Computed values

Formula & Symmetry & Case & Functional & Calculated electronic band gap [eV] & measured \\
\hline
Ga3AlAs3Sb & Cm & (010) surface, 8.2 Å film & HSE06@PBE & 1.47 & - \\
BaCaF₄(112̄0) & No. 166 & 4.2 Å thick film & HSE06@PBE & 7.71 & - \\
HfTi2N3 & P-3m1 & - & PBE & 0.00 & - \\
GeSi2N4 & I-42d & - & HSE06 & 4.75 & - \\
HfZr₂N₃(110) & No. 139 & 9.1 Å thick film & PBEsol & 0.00 & - \\
K₂HCl(112̄0) & No. 166 & 8.6 Å thick film & HSE06 & 3.77 & - \\
ReWS₄ & No. 6 & freestanding sheet, 2 layers thick & LDA & 0.00 & - \\
Nb₄Zn₃Al₆Si₃ & No. 25 & - & PBE & 0.00 & - \\
Sb₄SeTe₅ & No. 10 & freestanding sheet, 2 layers thick & PBE+D3(BJ) & 0.37 & - \\
MnFeAs & No. 189 & - & r²SCAN & 0.00 & - \\
Fe₄Pt₄Ni₃Pd & No. 1 & - & PBE & 0.00 & - \\
Ga₄SbAs₃ & No. 215 & - & PBEsol & 0.00 & GaAs0.75Sb0.25 (alloy, F-43m): band gap 1.08 eV (film, 300 K, photoemission) \\
Pb₃SeTe₂(101̄0) & No. 164 & 11.6 Å thick film & PBEsol & 0.38 & - \\
WTiO4 & Pmn21 & (100) surface, 8.5 Å film & r²SCAN & 0.00 & - \\
delta-AuSn(112̄0) & - & 8.7 Å thick film & PBEsol & 0.00 & bulk AuSn (B8_1, P63/mmc): band gap 0 eV (a metal, no gap) \\
NbMo & P2/m & - & PBE & 0.00 & - \\
Cs2LiGaF6 & P-3m1 & - & PBEsol & 6.42 & - \\
Ge₃Si₃P₄As₂ & No. 8 & - & LDA & 0.34 & - \\
Sb₂Se₃ & No. 62 & freestanding sheet, 2 layers thick & PBEsol+D3(BJ) & 0.73 & bulk Sb2Se3 (Pnma): band gap 1.2 eV (300 K) \\
B2 NiMn & Pm-3m & (110) surface, 10.1 Å film & vdW-DF2 & 0.00 & bulk NiMn (L1_0, P4/mmm): band gap 0 eV (a metal, no gap) \\
IClF₆ & No. 8 & - & HSE06 & 2.97 & - \\
α-SnO & No. 129 & freestanding sheet, number of layers: 1 & LDA & 2.99 & SnO (P4/nmm): optical gap 4.2 eV (nanostructure, 1 layer, electron energy-loss onset) \\
MgHg₂S₃ & No. 156 & - & HSE06@PBE & 1.15 & - \\
CuInSSe & No. 160 & - & HSE06 & 0.32 & CuInSSe (alloy, I-42d): band gap 1.2 eV \\